intermetallic Fe2VAl (P4/mmm, No. 123) | r2SCAN meta-GGA | atomic volume 11.3 A^3/atom
MgCN2 (R-3m, No. 166) | r2SCAN+rVV10 | atomic volume 10.7 A^3/atom
InZr3S6 (P-31m) | r2SCAN meta-GGA | atomic volume 27.0 A^3/atom
Ga2W6N9 (P-62m) | r2SCAN meta-GGA | atomic volume 12.8 A^3/atom
Sc2Hf3N6 (scandium hafnium nitride) (C2/m, No. 12) | r2SCAN meta-GGA | atomic volume 12.5 A^3/atom
YZn3 (Pnma) | r2SCAN meta-GGA | atomic volume 18.0 A^3/atom; vs measured: volume = 18.62 Å³/atom (diffraction)
SiSe (Cmc2_1, No. 36) | vdW-DF-cx | atomic volume 23.9 A^3/atom
Mg3In2Sn3As8 (P-42m) | r2SCAN+rVV10 | atomic volume 27.6 A^3/atom
Ba7SrPb6Ti2O24 (R3) | HSE06 hybrid DFT | atomic volume 14.7 A^3/atom
Pb3P4O13 (P1, No. 1) | r2SCAN meta-GGA | atomic volume 14.0 A^3/atom; vs measured: Pb3P4O13 (P-1): volume = 13.81 Å³/atom (diffraction)
LuZr2As3 (R-3m) | r2SCAN meta-GGA | atomic volume 21.2 A^3/atom
Ni7Pt2 (C2/m) | r2SCAN meta-GGA | atomic volume 11.8 A^3/atom
NaTaW2N4 (sodium tantalum tungsten nitride) (P6_3/mmc, No. 194) | r2SCAN meta-GGA | atomic volume 10.6 A^3/atom
Zr8OsW15O64 (zirconium osmium tungsten oxide) (R3, No. 146) | r2SCAN meta-GGA | atomic volume 17.7 A^3/atom
BaLaAlHfO6 (F-43m, No. 216) | r2SCAN meta-GGA | atomic volume 12.6 A^3/atom
BeAl4B2O10 (P-1, No. 2) | r2SCAN meta-GGA | atomic volume 7.8 A^3/atom
Na5InO4 (Pmmn) | r2SCAN meta-GGA | atomic volume 15.1 A^3/atom
KIn3Ta3WO12 (Cm, No. 8) | r2SCAN meta-GGA | atomic volume 14.8 A^3/atom
MgB2O4 (I-4, No. 82) | HSE06 hybrid DFT | atomic volume 8.2 A^3/atom
Ru2ZrAl (Fm-3m) | r2SCAN meta-GGA | atomic volume 15.3 A^3/atom
V2O5 (vanadium oxide) (Pnma, No. 62) | r2SCAN+U+rVV10 | atomic volume 14.4 A^3/atom; vs measured: V2O5 (Pmmn): volume = 12.65 Å³/atom (diffraction)
Rb2Sr2Nb3O10 (rubidium strontium niobium oxide) (I4/mmm, No. 139) | r2SCAN+rVV10 | atomic volume 14.4 A^3/atom
LiLaNi (P-62m) | r2SCAN meta-GGA | atomic volume 20.5 A^3/atom
intermetallic Ti2Fe3Zn (P-3m1, No. 164) | r2SCAN meta-GGA | atomic volume 13.4 A^3/atom
Hf3In2B4 (hafnium indium boride) (P-6m2, No. 187) | r2SCAN meta-GGA | atomic volume 14.2 A^3/atom
CsPmO2 (P63/mmc) | r2SCAN meta-GGA | atomic volume 19.8 A^3/atom
Mn2O3 (manganese oxide) (C2/c, No. 15) | HSE06 hybrid DFT | atomic volume 10.3 A^3/atom; vs measured: Mn2O3 (Ia-3): volume = 10.43 Å³/atom (diffraction)
CeMg16Si7O32 (P-43m, No. 215) | r2SCAN0 | atomic volume 9.6 A^3/atom
Sc2WO6 (scandium tungsten oxide) (P2/c, No. 13) | r2SCAN+U | atomic volume 10.9 A^3/atom
SrCaCuO2I2 (P4nc, No. 104) | optB88-vdW | atomic volume 23.6 A^3/atom
NiAs2O6 (P42/mnm) | HSE06 hybrid DFT | atomic volume 9.3 A^3/atom
Ni3Ge5Si (P3m1, No. 156) | r2SCAN meta-GGA | atomic volume 14.9 A^3/atom